LaReB4 (space group Pbam, No. 55), (110) surface plane by r2SCAN+rVV10 → surface energy σ 2.36 J/m2
Zn2Mn3O8 (space group R-3m, No. 166) by r2SCAN+U → E_form -1.75 eV atom⁻¹
LiCd2Zn2AlS6 (space group P21, No. 4), phosphorus atom occupying a sulfur lattice site (P_S) by the study of a defect (r2SCAN+rVV10, against HSE06's band edges, with one trapped carrier's self-interaction removed) → energy of formation of the defect with the Fermi energy at the gap centre, in the growth limit that favours it 0.88 eV
CsAlSe2 (space group C2/c, No. 15) by G0W0 from r2SCAN → calculated difference between the direct and fundamental G0W0 band gaps without excitonic effects 0.01 eV
PbHg2Sc3Hf3N5 (space group P3m1, No. 156) by PBEsol → atomic volume 14.5 Å³ per atom
Sr9Bi2Te6 (space group P-4m2) by r2SCAN+rVV10 → atomic volume 38.4 Å³ per atom
NaY11C6 (space group P3m1, No. 156) by r²SCAN → modulus of rigidity 25 GPa, Young modulus 66 GPa
YCuTe2 (space group P-3m1, No. 164) by r2SCAN+rVV10 → crystal density 5.98 g/cc, E_hull (compound itself excluded from the hull) 101 meV/atom, cohesive energy Ec 4.35 eV atom⁻¹
SnSb3S3Br5 (space group P1, No. 1) by r2SCAN+rVV10 → E_form -0.56 eV atom⁻¹
galena (PbS) (space group Fm-3m), neutral Pb vacancy, Pb-rich by r2SCAN+rVV10 → ΔEf 1.93 eV
ordered Ge0.75Si0.25 (space group P3m1, No. 156) by HSE06 → calculated Eg 0.65 eV
K6Na3Al3Sb2As4 (space group Ibam, No. 72) by r2SCAN+rVV10 → atomic volume 28.5 Å³ per atom
Cs3Ga2SiAsTe5 (space group P-1, No. 2) by HSE06 → calculated direct band gap 1.77 eV
Ba3Ni2PtO9 (space group Pnma) by r2SCAN+U → calculated direct band gap 1.45 eV
Fe7AuB7 (space group Cmcm, No. 63) by r²SCAN (remark: the magnetic order is undecided) → maximum local magnetic moment 2.06 μB, magnetisation μ0M 1.21 T, magnitude of the spin polarisation P at the Fermi energy 42 %, energy of the lowest non-ferromagnetic order relative to the ferromagnetic state 5 meV per magnetic atom
Bi4Ge6O17Se (space group P1) by r2SCANh → magnetic moment per atom 0.00 μ_B/atom
Na2TiAs2 (space group Ibam, No. 72) by r2SCAN+rVV10 → calculated Eg 0.41 eV
Pb2SeI2 (space group R-3m, No. 166) by HSE06+D3 → calculated Eg 1.75 eV
BaCaSiO4 (space group Pnma, No. 62), (100) surface plane by r²SCAN (remark: perhaps lowered by a distortion) → surface energy σ 0.85 J/m2
ordered Mg0.5Zn0.5BeSe1.5S0.5 (space group Pm, No. 6) by r2SCAN+rVV10 → E_form -1.07 eV atom⁻¹
Mn2SnO6 (space group P-31m, No. 162) by r2SCAN+rVV10 → modulus of rigidity 125 GPa, Young modulus 319 GPa
AlTa3N4 (space group P63/mmc, No. 194) by PBEsol → bulk modulus K 335 GPa
alpha-Fe2O3 (space group R-3c) by r²SCAN → bulk modulus K 211 GPa [experiment: bulk modulus = 219 GPa (corundum type, single crystal, 300 K, single-crystal X-ray diffraction)]
ZnPt2O6 (space group P42/mnm) by r²SCAN → atomic volume 10.7 Å³ per atom